compound & space group & case & method & remark & result & measured \\
\hline
MnAgZnIn & P4mm, #99 & -2.25% [110] uniaxial strain & DFT (r2SCAN) & - & unit-cell parameter a 3.052 Å; mass density 8.471 g/cm^3; mean distance to the closest neighbouring atom 2.713 Å; average transverse strain 0.806 % & - \\
HgZn4Se2Te3 & R3m, #160 & - & DFT (r2SCAN) & - & unit-cell parameter a 4.258 Å; unit-cell parameter c 52.52 Å; mass density 6.058 g/cm^3; mean distance to the closest neighbouring atom 2.580 Å; shortest bond length from Se to its first coordination sphere 2.461 Å; longest Se–neighbour distance in the first coordination sphere 2.640 Å & - \\
Hf2PtS5Se & P3m1, #156 & +1% [1-100] uniaxial strain & r2SCAN+D3(BJ) & - & unit-cell parameter a 3.642 Å; unit-cell parameter c 17.05 Å; mass density 6.752 g/cm^3; mean distance to the closest neighbouring atom 2.503 Å; shortest bond length from Se to its first coordination sphere 2.651 Å; longest Se–neighbour distance in the first coordination sphere 2.660 Å & - \\
In4AlP4Sb & Imm2 & +1.5% uniaxial strain along [010] & hybrid DFT (HSE06) & - & unit-cell parameter a 4.196 Å; unit-cell parameter b 4.261 Å; unit-cell parameter c 29.46 Å; mass density 4.614 g/cm^3; mean distance to the closest neighbouring atom 2.546 Å; shortest bond length from P to its first coordination sphere 2.429 Å & - \\
Y2HfN3 & I4/mmm, #139 & - & DFT (r2SCAN) & - & unit-cell parameter a 3.371 Å; unit-cell parameter c 14.23 Å; mass density 8.181 g/cm^3; mean distance to the closest neighbouring atom 2.291 Å & - \\
AlBN2 & Pmn21 & at 8 GPa & DFT (r2SCAN) & - & unit-cell parameter a 2.799 Å; unit-cell parameter b 4.989 Å; unit-cell parameter c 4.460 Å; mass density 3.508 g/cm^3; mean distance to the closest neighbouring atom 1.623 Å; shortest bond length from N to its first coordination sphere 1.537 Å & - \\
ordered Hg0.25Zn0.75S & Cm, #8 & pressure: 1.5 GPa & hybrid DFT (HSE06) & - & unit-cell parameter a 14.44 Å; unit-cell parameter b 3.879 Å; unit-cell parameter c 6.748 Å; mass density 5.205 g/cm^3; mean distance to the closest neighbouring atom 2.358 Å; shortest bond length from Hg to its first coordination sphere 2.493 Å & - \\
Au3Cu5 & Cmmm, #65 & +1.2% biaxial strain parallel to (001) & DFT (r2SCAN) & - & unit-cell parameter a 7.565 Å; unit-cell parameter b 7.814 Å; unit-cell parameter c 3.768 Å; mass density 13.55 g/cm^3; mean distance to the closest neighbouring atom 2.646 Å; shortest bond length from Cu to its first coordination sphere 2.630 Å & - \\
ordered Ge0.25Sn0.625Si0.125 & Cmm2, #35 & -3% biaxial strain parallel to (001) & DFT (r2SCAN) & - & unit-cell parameter a 4.255 Å; unit-cell parameter b 10.78 Å; unit-cell parameter c 10.68 Å; mass density 5.199 g/cm^3; mean distance to the closest neighbouring atom 2.590 Å; shortest bond length from Si to its first coordination sphere 2.589 Å & - \\
SnSb2Te4 & R-3m, #166 & +1.2% biaxial strain parallel to (0001) & r2SCAN+rVV10 & - & unit-cell parameter a 4.385 Å; unit-cell parameter c 41.56 Å; mass density 6.283 g/cm^3; mean distance to the closest neighbouring atom 3.068 Å; shortest bond length from Sn to its first coordination sphere 3.141 Å; longest Sn–neighbour distance in the first coordination sphere 3.141 Å & unstrained SnSb2Te4 (R-3m): a = 4.298, c = 41.57 Å (X-ray diffraction); unstrained SnSb2Te4 (trigonal, R-3m): density = 6.493 g/cm³ (calculated from lattice parameters) \\
Ti3TaC2 & R-3m, #166 & - & DFT-PBEsol & - & unit-cell parameter a 6.144 Å; unit-cell parameter c 14.37 Å; mass density 7.392 g/cm^3; mean distance to the closest neighbouring atom 2.104 Å & - \\
omeiite (OsAs2) & Pnnm, #58 & - & DFT (r2SCAN) & - & unit-cell parameter a 5.423 Å; unit-cell parameter b 6.211 Å; unit-cell parameter c 3.042 Å; mass density 11.02 g/cm^3; mean distance to the closest neighbouring atom 2.456 Å & a = 5.406, b = 6.175, c = 2.994 Å (298 K, diffraction, on the paper's own axes), density = 11.21 g/cm³ (omeiite) \\
Ba2Er2O5 & C2/m, #12 & +0.75% biaxial strain parallel to (010) & DFT-PBEsol & - & unit-cell parameter a 12.27 Å; unit-cell parameter b 4.203 Å; unit-cell parameter c 7.039 Å; mass density 7.558 g/cm^3; mean distance to the closest neighbouring atom 2.322 Å; shortest bond length from O to its first coordination sphere 2.183 Å & - \\
AuCl & I41/amd, #141 & +1.5% biaxial strain parallel to (001) & DFT (r2SCAN) & - & unit-cell parameter a 7.013 Å; unit-cell parameter c 8.523 Å; mass density 7.366 g/cm^3; lattice strain Δd/d_0 of the (001) planes -1.175 % & unstrained AuCl (I41/amd): density = 7.6 g/cm³; unstrained AuCl (tetragonal, I41/amd): a = 6.743, c = 8.694 Å \\
K2YBiS4 & P2/m, #10 & - & DFT (r2SCAN) & - & unit-cell parameter a 7.112 Å; unit-cell parameter b 4.082 Å; unit-cell parameter c 7.694 Å; mass density 3.937 g/cm^3; mean distance to the closest neighbouring atom 2.888 Å; ∠(a, c) of the conventional cell 107.7 degrees & - \\
ordered Mg0.5Zn0.5O & P-3m1, #164 & pressure: 10 GPa & DFT (r2SCAN) & - & unit-cell parameter a 2.945 Å; unit-cell parameter c 14.45 Å; mass density 5.583 g/cm^3; mean distance to the closest neighbouring atom 2.078 Å; shortest bond length from O to its first coordination sphere 2.057 Å; longest O–neighbour distance in the first coordination sphere 2.106 Å & - \\
CaLaSi2 & Amm2, #38 & - & DFT (r2SCAN) & - & unit-cell parameter a 3.942 Å; unit-cell parameter b 4.554 Å; unit-cell parameter c 11.01 Å; mass density 3.950 g/cm^3; mean distance to the closest neighbouring atom 2.797 Å & - \\
ZrGaSe & P4/nmm, #129 & - & DFT (r2SCAN) & - & unit-cell parameter a 3.684 Å; unit-cell parameter c 8.574 Å; mass density 6.848 g/cm^3; mean distance to the closest neighbouring atom 2.710 Å & - \\
WMo2STe3Se2 & Cm, #8 & +1.5% biaxial strain parallel to (001) & r2SCAN+rVV10 & - & unit-cell parameter a 17.80 Å; unit-cell parameter b 3.446 Å; unit-cell parameter c 7.144 Å; mass density 7.382 g/cm^3; mean distance to the closest neighbouring atom 2.562 Å; shortest bond length from Mo to its first coordination sphere 2.420 Å & - \\
CrF6 & R-3, #148 & - & r2SCAN+rVV10 & doubtful & unit-cell parameter a 4.737 Å; unit-cell parameter c 13.00 Å; mean distance to the closest neighbouring atom 1.726 Å; shortest bond length from Cr to its first coordination sphere 1.726 Å; longest Cr–neighbour distance in the first coordination sphere 1.726 Å & - \\
MgHg2ZnSe4 & R3m, #160 & +1.6% [0001] uniaxial strain & DFT (r2SCAN) & - & unit-cell parameter a 4.215 Å; unit-cell parameter c 42.25 Å; mass density 6.182 g/cm^3; mean distance to the closest neighbouring atom 2.565 Å; shortest bond length from Mg to its first coordination sphere 2.575 Å; longest Mg–neighbour distance in the first coordination sphere 2.590 Å & - \\
Ga2NP & R3m, #160 & +3% biaxial strain parallel to (0001) & DFT (r2SCAN) & - & unit-cell parameter a 3.630 Å; unit-cell parameter c 34.32 Å; mass density 4.691 g/cm^3; mean distance to the closest neighbouring atom 2.097 Å; shortest bond length from P to its first coordination sphere 2.278 Å; longest P–neighbour distance in the first coordination sphere 2.344 Å & - \\
ZrPdZn2 & Imm2, #44 & - & DFT (r2SCAN) & - & unit-cell parameter a 4.486 Å; unit-cell parameter b 4.489 Å; unit-cell parameter c 6.379 Å; mass density 8.488 g/cm^3; mean distance to the closest neighbouring atom 2.752 Å; mean nearest-neighbour (NN) distance of zirconium for a coordination number of 8 2.753 Å & - \\
BiCrF6 & R-3 & - & DFT (r2SCAN) & doubtful: two programs disagree under PBEsol & unit-cell parameter a 5.267 Å & - \\
Zr3C2N & I4/mmm, #139 & - & DFT (r2SCAN) & - & unit-cell parameter a 3.302 Å; unit-cell parameter c 14.02 Å; mass density 6.773 g/cm^3; mean distance to the closest neighbouring atom 2.325 Å & - \\
LaRu2Si2N & I4/mmm, #139 & - & DFT (r2SCAN) & - & unit-cell parameter a 4.107 Å; unit-cell parameter c 11.40 Å; mass density 7.100 g/cm^3; mean distance to the closest neighbouring atom 2.131 Å & - \\
BeMg2Zn2Te5 & R3m, #160 & - & DFT-PBEsol & - & unit-cell parameter a 4.306 Å; unit-cell parameter c 53.69 Å; mass density 4.776 g/cm^3; mean distance to the closest neighbouring atom 2.610 Å; shortest bond length from Te to its first coordination sphere 2.423 Å; longest Te–neighbour distance in the first coordination sphere 2.784 Å & - \\
HgTe & F-43m & - & DFT (r2SCAN) & - & unit-cell parameter a 6.578 Å; mass density 7.658 g/cm^3; mean distance to the closest neighbouring atom 2.848 Å; shortest bond length from Te to its first coordination sphere 2.848 Å; longest Te–neighbour distance in the first coordination sphere 2.848 Å & a = 6.462 Å, density = 8.17 g/cm³ \\
BaNi2P2 & I4/mmm, #139 & pressure: 3 GPa & DFT (r2SCAN) & - & unit-cell parameter a 3.868 Å; unit-cell parameter c 11.86 Å; mass density 5.929 g/cm^3; mean distance to the closest neighbouring atom 2.438 Å; shortest bond length from Ba to its first coordination sphere 3.318 Å; longest Ba–neighbour distance in the first coordination sphere 4.050 Å & BaNi2P2 (I4/mmm) at ambient pressure: a = 3.947, c = 11.82 Å \\
CdPdAu6 & I4/mmm, #139 & pressure: 4 GPa & DFT (r2SCAN) & - & unit-cell parameter a 4.048 Å; unit-cell parameter c 16.56 Å; mass density 17.15 g/cm^3; mean distance to the closest neighbouring atom 2.862 Å; shortest bond length from Cd to its first coordination sphere 2.862 Å; longest Cd–neighbour distance in the first coordination sphere 2.875 Å & - \\
stannite Cu2ZnGeS4 & I-42m, #121 & - & hybrid DFT (HSE06) & - & unit-cell parameter a 5.307 Å; unit-cell parameter c 10.73 Å; mass density 4.322 g/cm^3; mean distance to the closest neighbouring atom 2.275 Å; shortest bond length from S to its first coordination sphere 2.243 Å; longest S–neighbour distance in the first coordination sphere 2.367 Å & a = 5.342, c = 10.513 Å (stannite, 300 K), density = 4.354 g/cm³ (stannite, 300 K, X-ray) \\
V2W & P-3m1, #164 & - & DFT (r2SCAN) & - & unit-cell parameter a 4.259 Å; unit-cell parameter c 2.700 Å; mass density 11.19 g/cm^3; mean distance to the closest neighbouring atom 2.611 Å & - \\